DFT results

Experiment gives unstrained LaAlO3 (R-3c) a band gap of 5.6 eV (single crystal, optical measurement). cubic LaAlO3 (space group Pm-3m, cubic) (+3% strain along [001], no Poisson relaxation) was studied in GW (G0W0@PBE), where its calculated smallest direct gap equals 4.638 eV.